When the (10-11) surface of AlB2-type NbB2 (space group P6/mmm) is calculated with the study of adsorption in HSE06 (starting from r2SCAN's structures), the adsorption energy of H by HSE06 is -0.28 eV.
When hexagonal BCa3O3Sb (space group P6_3/mmc) is calculated with hybrid DFT (HSE06), the calculated band gap is 2.90 eV.
We ran DFT (r2SCAN) on A15 V3Ge (space group Pm-3n) (remark: the magnetic order is undecided) and found that its net moment is 0.12 μB/atom.
We ran hybrid DFT (HSE06) on orthorhombic BNaO4Ti (space group Pnma) and found that its calculated least direct gap is 3.63 eV.
We ran LDA against the same mixture relaxed again on La3Ni4Si4 (space group Immm) (compare: mixture) and found that its energy in LDA above the mixture of its competing phases is 12 meV per atom.
When a (221)-oriented surface of orthorhombic Mn3Ni5 (space group Cmmm) is calculated with the study of adsorption in BEEF-vdW (on RPBE's structures), the spread of the adsorption energy of H over BEEF-vdW's ensemble is 0.07 eV.
We ran r2SCAN+rVV10 on the (0001) surface of K6BeO4 (space group P63mc) (remark: perhaps lowered by a distortion) and found that its surface energy is 0.32 J/m2.
We ran DFT (r2SCAN) on monoclinic Ge4Ni3Ru (space group Pm) and found that its shear modulus is 82 GPa and its Young's modulus is 210 GPa.
When Ti3P-type Nb3Si is calculated with DFT (r2SCAN), the share of the equilibrium shape on {001} is 3.4 %.
We ran DFT (r2SCAN) on Er2OsAl4Si2 (space group I4/mmm) and found that its volume is 18.6 Å³/atom.
When tetragonal Cd2MgSe4Zn (space group I-42m) is calculated with DD-r2SCANH with spin-orbit coupling, the excess of the least direct gap over the band gap by DD-r2SCANH is 0.00 eV.
When tetragonal O7Pb3Ti2 (space group I4/mmm) is calculated with r2SCAN+rVV10, the volume is 13.2 Å³/atom.
When Bi on Sn's site in Be2SnSiAs4 (space group I-4) is calculated with r2SCAN, against HSE06's band edges, the defect's donor level, below the conduction-band bottom is 0.68 eV, the defect's acceptor level, above the valence-band top is 1.07 eV and the defect's deepest level, from the nearer band edge is 0.64 eV.
We ran a search for surface states (r2SCAN+rVV10) on SrAl2Te4 (space group I422) and found that its calculated semilocal surface band gap is 1.85 eV.
We ran DFT (r2SCAN) on the (201) surface of LiHgAsO4 (space group Pnma) and found that its surface energy is 0.43 J/m2.
When Bi16FeSn15O56 (space group P-1) is calculated with DFT (r2SCAN) (remark: the magnetic order is undecided), the net moment is 0.05 μB/atom.
We ran optB86b-vdW on monoclinic SnTe5 (space group P2/m) and found that its energy of formation is -0.06 eV/atom.
We ran RPBE on a (11-22)-oriented surface of hexagonal BNi4Pr (space group P6/mmm) (NM calculation) and found that its work function is 3.55 eV.
When rhombohedral Cl8Mg3Tl2 (space group R-3m) is calculated with r2SCAN+rVV10, the bulk modulus is 27 GPa.
We ran DFT (r2SCAN) on TiNiSi-type NbOsSi and found that its volume is 14.9 Å³/atom.
We ran DFT (r2SCAN) on the (001) surface of Ti4TaC4 (space group I4/m) and found that its adsorption energy of whole NH3 in r2SCAN is -1.06 eV.
When a (-111)-oriented surface of triclinic Ag7CuGa8S8Se8 (space group P1) is calculated with DFT (r2SCAN), the surface energy is 0.40 J/m2.
When a (001)-oriented surface of orthorhombic Ge2LaNi (space group Cmcm) (NM calculation) is calculated with DFT (r2SCAN), the surface energy is 1.12 J/m2.
We ran DFT (r2SCAN) on trigonal Fe4HfTa (space group P-3m1) and found that its shear modulus is 96 GPa and its Young's modulus is 242 GPa.
We ran DFT (r2SCAN) on rhombohedral Li3Ni8Y (space group R3m) (remark: the magnetic order is undecided) and found that its net moment is 0.00 μB/atom.
We ran r2SCAN+rVV10 on SrAl2O4 (space group P6322) and found that its volume is 13.8 Å³/atom. In the lab, SrAl2O4 (P21) shows a volume of 13.71 Å³/atom (diffraction).
We ran DFT (r2SCAN) on a (211)-oriented surface of tetragonal IrTa4 (space group I4/m) and found that its surface energy is 2.92 J/m2.
We ran DFT (r2SCAN) on a (110)-oriented surface of tetragonal HgRb2Se4Si (space group I-42m) and found that its ionization energy is 3.42 eV.
We ran DFT (r2SCAN) on rhombohedral CuIn2Li2 (space group R-3m) and found that its volume is 17.0 Å³/atom.
When triclinic AgCd3GaS5 (space group P1) is calculated with r2SCAN+rVV10, the bulk modulus is 65 GPa.
When orthorhombic NiP2Zr3 (space group Pnma) is calculated with DFT (r2SCAN), the density is 6.51 g/cm³, the energy above competing phases is 18 meV/atom, the cohesive energy is 5.99 eV/atom and the states at Fermi level is 0.56 per eV per atom.
When Lu3Th (space group P63/mmc) is calculated with DFT (r2SCAN), the shear modulus is 30 GPa and the Young's modulus is 75 GPa.